Computed values

When BaHfN2 [I-42d, #122] is calculated with DFT (PBEsol), the Debye temperature (elastic) is 252.1 K.
In experiments on unstrained CuYTe2 (low-temperature trigonal, P-3m1), the band gap is 0.6 eV (ceramic). When CuYTe2 [I-42d, #122] (on the lattice of CuInTe2) is calculated with HISS, the theoretical electronic band gap is 2.10 eV.
When Ti8CuRuRh2 [I4/mmm, #139] is calculated with PET-MAD-S 1.6 (machine-learned potential), the elastic constant C44 is 88.81 GPa, the Poisson's ratio (Voigt–Reuss–Hill average) is 0.294, the longitudinal sound velocity vl (polycrystalline) is 5.717 km s⁻¹, the transverse sound velocity vt of the polycrystalline aggregate is 3.086 km s⁻¹ and the Debye temperature (elastic) is 413.6 K.
We ran WC on Sr2FeTaO6 [Fm-3m, #225] (remark: not the ground state) and found that its total magnetic moment per atom is 0.48 μB per atom.
Experiment gives MgSiAs2 (I-42d) a band gap of 1.83 eV. When MgSiAs2 [Cm, #8] is calculated with B3PW91, the theoretical electronic band gap is 1.13 eV.
We ran PET-OMAD-S (machine-learned potential) on BaPtInSn2 [Imm2, #44] (-1.6% biaxial strain in the (001) plane) and found that its strain energy is 3.017 meV/atom and its avg. in-plane stress (+ = tension) is -1.153 GPa.
We ran MS2 on Ti3AlCo4 [Im-3m, #229] and found that its total magnetic moment per atom is 0.37 μB per atom.
We ran WC on Sr2Mg2PdPtSi4 [C222, #21] and found that its density of electronic states g(E) within roughly 0.4 eV on either side of the Fermi level is 0.354 states/eV per atom.
When Al2BiSe [R-3m, #166] is calculated with PBEsol+SOC (remark: doubtful: it includes the strain energy of another functional's geometry), the heat of formation is -0.09 eV/atom.
When TaSbV2O10 [Amm2, #38] is calculated with DFT (PBEsol), the mean atomic volume is 15.3 Å³/atom.
We ran HSE06 hybrid DFT on Au2ZnSiTe4 [I-4, #82] and found that its lattice constant a is 6.219 angstrom, its unit-cell parameter c is 12.12 angstrom, its D_calc is 7.073 g/cm3 and its mean nearest-neighbor separation is 2.610 angstrom.
We ran r2SCAN meta-GGA on NbNi3 [P63/mmc, #194] and found that its room-temperature resistivity is 27.7 μΩ-cm.
We ran SG4 on CdHg2BeTe4 [I-4, #82] and found that its mean atomic volume is 30.7 Å³/atom.
We ran DFT-LDA on K2SeSO5 [P1, #1] (remark: doubtful: it includes the strain energy of another functional's geometry) and found that its heat of formation is -1.67 eV/atom.
We ran r2SCAN meta-GGA on Fe2P2O7 [C2/m, #12] and found that its lattice constant a is 6.528 angstrom, its lattice parameter b is 8.018 angstrom, its unit-cell parameter c is 4.701 angstrom, its D_calc is 3.930 g/cm3, its mean nearest-neighbor separation is 1.620 angstrom and its interaxial angle β in the conventional cell is 101.3 °.
When Ti6HfAl [P-6m2, #187] (+0.5% biaxial strain in the (0001) plane) is calculated with WC, the density of electronic states g(E) within roughly 0.2 eV on either side of the Fermi level is 0.941 states/eV per atom.
We ran HSE06+D3(BJ) on 2Ha-TaSe2 (+3.38% shear strain between [1-100] and [0001]) and found that its lowest zone-centre optic mode frequency (negative when imaginary) is 20.48 cm⁻¹.
When ordered Rb0.8Na0.2H [R-3m, #166] is calculated with HSE06 hybrid DFT, the theoretical electronic band gap is 3.88 eV.
When ordered Ba1.5Sr1.5BPO3 [P-6m2, #187] is calculated with r2SCAN meta-GGA, the ω_max(Γ) of the simulation cell is 1233 cm⁻¹ and the mixing enthalpy with respect to P63/mmc Sr3BPO3 and P63/mmc Ba3BPO3 is 18.77 meV/atom.
When Ga2NP [R3m, #160] (-3% biaxial strain in the (0001) plane) is calculated with DFT-LDA, the theoretical electronic band gap is 0.00 eV.
When HfMg [P4/nmm] (on the lattice of HfCd) is calculated with DFT (PBEsol), the density of electronic states g(E) within roughly 0.2 eV on either side of the Fermi level is 0.653 states/eV per atom, the Drude plasma energy ħω_p averaged over directions is 4.249 eV, the intraband plasma energy for polarisation parallel to the basal plane is 4.635 eV, the unscreened plasma frequency along c is 3.346 eV, the ⟨ρλ⟩ (orientational average) is 15.08 10⁻¹⁶ Ω m² and the ρλ perpendicular to the c-axis is 12.64 10⁻¹⁶ Ω m².
Experiment gives KO (Cmce) a volume of 19.10 Å³/atom (diffraction). We ran r2SCAN meta-GGA on KO [P63/mmc] and found that its mean atomic volume is 17.6 Å³/atom.
When ordered Hg0.8Zn0.2Se0.4Te0.6 [Imm2, #44] (+1.5% shear strain between [001] and [010]) is calculated with PET-OMAD-S (machine-learned potential), the strain energy is 0.457 meV/atom and the shear stress τ is 0.317 GPa.
When Ta2Te3Se [P-3m1] is calculated with r2SCAN+D3(BJ), the mean atomic volume is 26.1 Å³/atom.
We ran r2SCAN meta-GGA on YSc2In3TeS5 [Cm] and found that its average electron effective mass is 0.72 m_0.
We ran DFT-LDA on ZnGeSe2 [R3m] (remark: doubtful) and found that its average electron effective mass is 0.17 m_0.
We ran rVV10 on PdTeSe4 [C2/m, #12] and found that its Pd-site bond length averaged over the 6 nearest neighbours is 2.597 angstrom.
We ran r2SCAN meta-GGA on BaTi2Ir2 [I4/mmm] and found that its density of electronic states g(E) within roughly 0.2 eV on either side of the Fermi level is 0.944 states/eV per atom.
We ran DFT (PBEsol) on ordered ZnGe0.5Si0.5N2 [I-42m, #121] and found that its average electron effective mass is 0.25 m_0.
When CuSnF6 [P-1, #2] (-4.5% uniaxial strain along [010], other dimensions held) is calculated with PBEsol+DMFT, the theoretical electronic band gap is 5.91 eV.
We ran HISS on MgRuGa [Pmmm, #47] and found that its density of electronic states g(E) within roughly 0.2 eV on either side of the Fermi level is 0.287 states/eV per atom and its ⟨vF⟩ is 7.861 10⁵ m/s.
Experiment gives unstrained Sn (I41/amd) a volume of 27.06 Å³/atom (298 K, diffraction). We ran PET-OMat-S (machine-learned potential) on beta-Sn [I41/amd] (-2.4% uniaxial strain along [100]) and found that its mean atomic volume is 28.3 Å³/atom.